First-principles data

cubic SnRh6Sb [Fm-3m], substitutional As on the Sn site, 1 in 4 by r²SCAN+SOC -> density of states N(E) averaged over approximately EF ± 0.4 eV 0.837 states/eV per atom
tetragonal Co2RuW [P4/mmm] by r²SCAN+rVV10 -> density of states N(E) averaged over approximately EF ± 0.4 eV 0.743 states/eV per atom
tetragonal ZnPt9Hf2 [P4/mmm] by SCAN+rVV10 -> density of states N(E) averaged over approximately EF ± 0.4 eV 0.453 states/eV per atom
orthorhombic CoZrMg [Cmcm], neutral Co monovacancy, 36-atom cell by PBEsol -> density of states N(E) averaged over approximately EF ± 0.4 eV 0.762 states/eV per atom
monoclinic InMg7 [C2/m], neutral In monovacancy, 32-atom cell by HISS -> density of states N(E) averaged over approximately EF ± 0.4 eV 0.362 states/eV per atom
tetragonal Al5Ni3PtCo [P4mm] by r²SCAN+rVV10 -> density of states N(E) averaged over approximately EF ± 0.4 eV 0.437 states/eV per atom
CaYPd6 [P4/mmm] by r2SCAN -> density of states N(E) averaged over approximately EF ± 0.4 eV 0.657 states/eV per atom
hexagonal RuY8 [P-62m], neutral He interstitial defect, 27-atom cell by HSE06 -> density of states N(E) averaged over approximately EF ± 0.4 eV 0.948 states/eV per atom
tetragonal AgAuMg2 [P4/mmm], substitutional Cu on the Mg site, 1 in 16 by HSE06 -> density of states N(E) averaged over approximately EF ± 0.4 eV 0.242 states/eV per atom
rhombohedral Al7Ti6 [R-3m], neutral Al monovacancy (6-fold site), 52-atom cell by HSE06 -> density of states N(E) averaged over approximately EF ± 0.4 eV 0.478 states/eV per atom
cubic Cu4AuLa [F-43m], neutral antisite Au on the Cu sublattice, 24-atom cell by WC -> density of states N(E) averaged over approximately EF ± 0.4 eV 0.439 states/eV per atom
tetragonal Sn2Ni4Sm [I4/mcm] by PBEsol -> density of states N(E) averaged over approximately EF ± 0.4 eV 1.754 states/eV per atom, spin polarisation in the vicinity of the Fermi level 60.84 %, largest atomic spin magnetic moment 5.540 μB
L12 Fe3Ge by HISS -> density of states N(E) averaged over approximately EF ± 0.4 eV 0.265 states/eV per atom, spin polarisation in the vicinity of the Fermi level -11.94 %, largest atomic spin magnetic moment 2.968 μB; vs expt.: ordered moment = 2.2 μB (for Fe, by magnetisation measurements)
ScHfPd4Ga2 [P-6m2], neutral Ga vacancy, 32-atom cell by LDA -> density of states N(E) averaged over approximately EF ± 0.4 eV 0.543 states/eV per atom
orthorhombic WAs [Cmcm] by MS-B86bl -> density of states N(E) averaged over approximately EF ± 0.4 eV 0.551 states/eV per atom
monoclinic Hg2Ca3As2P2 [Cm] by rev-vdW-DF2 -> density of states N(E) averaged over approximately EF ± 0.4 eV 0.116 states/eV per atom